Calculated properties

Task: estimate the r2SCAN+D3 result for europium manganite (EuMnO₃) [Pnma].
Answer: formation enthalpy -2.81 eV per atom

Task: estimate the PET-OMat (a learned potential that was trained on PBE), at its own relaxed structure and not DFT's result for α-PdSn₂.
Answer: formation enthalpy -0.39 eV per atom
As measured, it has a formation enthalpy of -150 kJ/mol (at 300 K, by direct drop calorimetry).

Q: What does rev-vdW-DF2 give for half-Heusler ZrNiSn [F-43m]?
A: The formation enthalpy is -0.72 eV per atom.

Task: estimate the revTPSS result for hexagonal Mn₅Si₃ [P6₃/mcm].
Answer: formation enthalpy -0.44 eV per atom
In experiments on it, the formation enthalpy is -230.1 kJ/mol, or -0.29813 eV/atom.